DFT results

* MnP-type NiSi(001) surface, 13.7 Å slab: PBE work function Φ 4.40 eV; vs experimental value: NiSi (Pnma): work function = 4.84 eV (approximate value)
* Al2PAs(11-20) surface (space group No. 156), 7.9 Å slab: PBEsol conduction band minimum below the vacuum level 3.93 eV
* rutile VO2(100) surface, 11.3 Å slab: revPBE (remark: doubtful: it includes the strain energy of another functional's geometry) surface energy σ 0.21 J/m^2
* TiIrO4 (space group No. 47), neutral V_Ir (site 2 of 2), 24-atom supercell, referenced to the pure elements: LAK (remark: doubtful: it includes the strain energy of another functional's geometry) ΔE_f 5.22 eV
* Sb2OS2 (space group No. 129), freestanding sheet, 2L: PBE+D3(BJ) conduction band minimum below the vacuum level 4.32 eV
* Heusler ScCu2In (space group Fm-3m), Cd substituting for In, 1 in 8: r²SCAN (remark: doubtful) energy of substitution 0.63 eV
* Ga2Al2AsP3 (space group Pm): PBEsol crystal density 3.589 g/cm3, average distance from each atom to its closest neighbor 2.371 Å, unit-cell edge length a 5.502 Å, unit-cell edge length b 3.897 Å, cell parameter along the c axis 7.795 Å, interaxial angle β in the conventional cell 90.03 degrees
* SnCO4 (space group I-4): MACE-MPA-0 (machine-learned potential) formation energy from the elements -1.35 eV/atom
* alpha-cristobalite GeO2(001) surface (space group No. 92), 7.3 Å slab: PBE+D3(BJ) surface energy σ 1.57 J/m^2
* NbWS2Te2 (space group Cm), sheet, 2 layers: rev-vdW-DF2 (remark: doubtful) work function Φ 5.00 eV
* SC16 GaAs, neutral Li_i, supercell of 32 atoms, under arsenic-rich conditions: PET-OMAD-S (machine-learned potential) ΔE_f 0.04 eV
* InGaAlAs3(010) surface (space group No. 44), 8.3 Å slab: RPBE conduction band minimum below the vacuum level 3.81 eV
* TiIn3O6 (space group R3): SevenNet-0 (machine-learned potential) formation energy from the elements -1.92 eV/atom
* ferroelectric LiNbO3(11-20) surface (space group No. 161), 5.2 Å slab: PBE IP 6.74 eV
* CsCl-type IrAl: r²SCAN (remark: doubtful) electronic density of states near the Fermi level (within about 0.4 eV) 0.228 states/eV per atom
* Ga7AsSb6 (space group R3m), Se substituting for Sb (site 2 of 6), 16.7% Se: PBE electronic density of states near the Fermi level (within about 0.4 eV) 0.158 states/eV per atom
* MgZn2-type YRe2: AM05 (remark: doubtful: it includes the strain energy of another functional's geometry) formation energy from the elements -0.15 eV/atom; vs experimental value: formation enthalpy = -32.45 kcal/mol (298 K)
* GeSiCSn (space group No. 156): PBE formation energy from the elements 0.39 eV/atom
* Zn4TeSe3 (space group P-43m): PBE+U (remark: doubtful) static ε_r 11.0
* Li3GaIn2O6 (space group No. 12): r²SCAN calculated bandgap 3.33 eV
* BaSn5, slab model of the (11-20) surface, roughly 8 Å in thickness, outermost Sn sites occupied by Pb: LDA (remark: doubtful) electronic density of states near the Fermi level (within about 0.2 eV) 0.575 states/eV per atom
* Zn3CdTe4 (space group P63mc): r²SCAN (remark: doubtful: it includes the strain energy of another functional's geometry) formation energy from the elements -0.55 eV/atom
* BN (space group P-6m2): rVV10 volume per atom 9.0 Å^3/atom; vs experimental value: BN (F-43m): volume = 5.91 Å³/atom (diffraction)
* PtPdNi2Ge4 (space group No. 6): LDA (VWN) calculated bandgap 0.00 eV
* Cd2Be2S3Te (space group No. 156): PBE unit-cell edge length a 3.903 Å, cell parameter along the c axis 13.34 Å, crystal density 4.405 g/cm3, average distance from each atom to its closest neighbor 2.299 Å, shortest interatomic distance d_min 2.066 Å
* orthorhombic V2O5(010) surface (space group No. 59), 11.6 Å slab: LDA surface energy σ 0.89 J/m^2
* PbSe (space group No. 63), freestanding sheet, 2L: rev-vdW-DF2 average distance from each atom to its closest neighbor 2.827 Å, distance between the outermost atomic planes 8.852 Å, avg. interlayer spacing 6.008 Å
* Al3GaAs4 (space group No. 215), In_Ga, on 1 of 4 sublattice sites: PBE+D3(BJ) (remark: doubtful: it includes the strain energy of another functional's geometry) energy of substitution 0.28 eV
* corundum-type In2O3(10-11) surface, 9.2 Å slab: AM05 IP 6.30 eV; vs experimental value: In2O3 (Ia-3): ionisation energy = 8.15 eV
* MnCoS2(10-10) surface (space group No. 164), 11.3 Å slab: PBEsol work function Φ 5.13 eV
* Sc2Sb2SeTe5 (space group No. 8), freestanding sheet, 1L: PBEsol (remark: doubtful) conduction band minimum below the vacuum level 4.78 eV
* WSSe (space group No. 160), freestanding sheet, 2L: HSE06@PBE (remark: doubtful) IP 4.52 eV